Calculated properties

Within Stillinger-Weber (force field), Cd3Hg2S5 [R3m] (-2% uniaxial strain along [0001]) is found to have a cell volume per atom of 24.7 Å³ per atom.

Within MACE-MPA-0 (machine-learned potential), CrCuTe₄ [P2/m] (+3% biaxial strain in the (100) plane) is found to have a cell volume per atom of 27.8 Å³ per atom.

TaWTi₂C₄ [P3m1] was studied in GGA-PBEsol, where its cell volume per atom equals 10.6 Å³ per atom.

CaHgF₄ [P4/mmm] (1 + 1 superlattice) was studied in r²SCAN, where its cell volume per atom equals 14.0 Å³ per atom.

CaCuSb [P4/nmm] was studied in GGA-PBEsol, where its cell volume per atom equals 22.1 Å³ per atom. Experiment gives CaCuSb (P63/mmc) a volume of 23.29 Å³/atom (diffraction).

Bi2N [I41/amd] was studied in PET-OMat-S (machine-learned potential), where its cell volume per atom equals 21.8 Å³ per atom.

PdAuCu [I4mm] was studied in SevenNet-l3i5 (machine-learned potential), where its cell volume per atom equals 15.0 Å³ per atom.

Within SCAN, MgPbSn₂Te₄ [P2/m] (+1.5% biaxial strain in the (001) plane) is found to have a cell volume per atom of 31.8 Å³ per atom.

BaPt2Au3 [Cmmm] was studied in GGA-PBEsol, where its cell volume per atom equals 20.3 Å³ per atom.

CaHgI2 [R-3m] (+3% biaxial strain in the (11-20) plane) was studied in PET-OMat-S (machine-learned potential), where its cell volume per atom equals 51.2 Å³ per atom.

Within r²SCAN, Ca₄Pt₂FeNiN₂ [I4/mmm] (-1.6% biaxial strain in the (001) plane) is found to have a cell volume per atom of 17.2 Å³ per atom.

Within GGA-PBEsol, BeZn₄Se₄Te [Cm] is found to have a cell volume per atom of 22.2 Å³ per atom.

Ca2SSe [P4/mmm] was studied in GGA-PBEsol, where its cell volume per atom equals 23.8 Å³ per atom.

Within GGA-PBEsol, LaAlPAs [Cm] is found to have a cell volume per atom of 25.3 Å³ per atom.

Within GGA-PBEsol, Au₅In [R32] is found to have a cell volume per atom of 17.6 Å³ per atom.

Within rSCAN, NaS [C2/m] is found to have a cell volume per atom of 20.9 Å³ per atom. In experiments on NaS (R-3m), the volume is 26.23 Å³/atom (diffraction).

ZnCN₂ [I4̄2d] (at 6 GPa) was studied in r²SCAN, where its cell volume per atom equals 11.8 Å³ per atom. Experimentally, ZnCN2 (I-42d) at ambient pressure has a volume of 13.16 Å³/atom (293 K, diffraction).

Within GGA-PBEsol, CaLaRhNi [Amm2] is found to have a cell volume per atom of 21.8 Å³ per atom.

CdSn₄S₅ [R3̄m] was studied in GGA-PBEsol, where its cell volume per atom equals 22.9 Å³ per atom.

Within GGA-PBEsol, TiTaMoAl [F-43m] is found to have a cell volume per atom of 16.0 Å³ per atom.

Within PET-MAD-S 1.6 (machine-learned potential), Y₂AsTe [R3̄m] is found to have a cell volume per atom of 27.1 Å³ per atom.

Within GGA-PBEsol, C16 Zr₂Ni [I4/mcm] (+2.25% uniaxial strain along [110]) is found to have a cell volume per atom of 17.7 Å³ per atom. When unstrained Zr2Ni (I4/mcm) is measured, the volume is 18.47 Å³/atom (diffraction).

Within r²SCAN+SOC, Na₂LiTl₂Br₅ [C2/m] is found to have a cell volume per atom of 29.8 Å³ per atom.

Within r²SCAN, CaYB₂O₆ [R3̄] is found to have a cell volume per atom of 12.3 Å³ per atom.